First-principles data

Ag3 Ni3 Sn2 (Pmm2, orthorhombic), (010) biaxial strain, ε = -0.5% by DFT (PBE) -> theoretical band gap Eg 0.00 eV
Ga1 In2 O6 Sc1 (R3, rhombohedral) by AM05 -> theoretical band gap Eg 2.16 eV
MgNiFe4O8 (R3m), -1.6% biaxial strain in the (0001) plane by DFT (PBEsol) (remark: not the ground state) -> theoretical band gap Eg 0.00 eV; vs lab value: MgNiFe4O8 (alloy, Fd-3m): band gap = 1.92 eV (nanostructure, UV-visible spectroscopy)
Mo1 Nb2 Ru9 (P4/mmm, tetragonal), under 2 GPa pressure by DFT (PBEsol) -> theoretical band gap Eg 0.00 eV
Mo2S3Se (P3m1) by GW (G₀W₀@PBE) -> theoretical band gap Eg 1.12 eV; vs lab value: Mo2S3Se (alloy, P63/mmc): optical gap = 1.79 eV (1 layer, photoluminescence)
wurtzstannite Ag₂ZnSnS₄ by HSE06@PBE -> theoretical band gap Eg 1.38 eV
Hf1 O4 Zr1 (P4/mmm, tetragonal), under 4 GPa pressure by HSE06@PBE -> theoretical band gap Eg 5.27 eV
Cd4 S1 Se1 Te2 (Pm, monoclinic) by HSE06 hybrid DFT -> theoretical band gap Eg 0.75 eV
Al1 Ga1 In2 N4 (P2₁, monoclinic) by HSE06 hybrid DFT -> theoretical band gap Eg 1.91 eV
S (P3₂21, trigonal), under 4.5 GPa pressure by PW91 -> theoretical band gap Eg 0.93 eV; vs lab value: S (Fddd) at ambient pressure: band gap = 2.6 eV (300 K)
Mo1 Se2 Te2 W1 (P6̄m2, hexagonal), (0001) biaxial strain, ε = +2.4% by HSE06@PBE (remark: doubtful: the step to a band edge, which was taken from another method's bands, may not hold here) -> theoretical band gap Eg 0.71 eV
NbMoN2 (P-3m1), -1% uniaxial strain along [0001] by DFT (PBEsol) -> theoretical band gap Eg 0.00 eV
O2 Ti1 (Fd3̄m, cubic), -2.4% strain applied along the [001] axis by GW (G₀W₀@PBE) -> theoretical band gap Eg 5.33 eV; vs lab value: unstrained O2 Ti1 (phase not stated): band gap = 3.03 eV (0 K)
YScInN3 (Imm2) by WC -> theoretical band gap Eg 1.13 eV
CoPd3Ni2 (C2/m) by DFT-LDA -> theoretical band gap Eg 0.00 eV
Mo3 Re1 (P4/mmm, tetragonal) by LDA (VWN) -> theoretical band gap Eg 0.00 eV; vs lab value: Mo3 Re1 (phase not stated): band gap = 0 eV (a metal, no gap)
rock-salt SnAs (Fm-3m) by AM05 -> theoretical band gap Eg 0.00 eV
Hf1 O8 Zr3 (Pm, monoclinic), (001) biaxial strain, ε = -1.2% by HSE06@PBE -> theoretical band gap Eg 6.26 eV
rutile HfO2 (P42/mnm) by HSE06@PBE -> theoretical band gap Eg 5.84 eV; vs lab value: HfO2 (monoclinic, P21/c): band gap = 5.8 eV
Ca1 Cl2, 2D sheet, uniaxial strain of +3% in the sheet plane, transverse to the shortest primitive vector, no Poisson relaxation by HSE06@PBE -> theoretical band gap Eg 7.50 eV
Ag2 Co1 Cu1 (Pmm2, orthorhombic), under 12 GPa pressure by DFT-LDA -> theoretical band gap Eg 0.00 eV
ZrTiS4 (P4/nbm) by GLLB-SC -> theoretical band gap Eg 1.06 eV
wurtzite AlN (P63mc), +2% uniaxial strain along [0001] by GW (G₀W₀@PBEsol) -> theoretical band gap Eg 5.73 eV; vs lab value: unstrained AlN (adamantine, P63mc): band gap = 6.2 eV (300 K)
h-BN by DFT (PBE) -> theoretical band gap Eg 3.53 eV; vs lab value: band gap = 6.4 eV (hexagonal, approximate)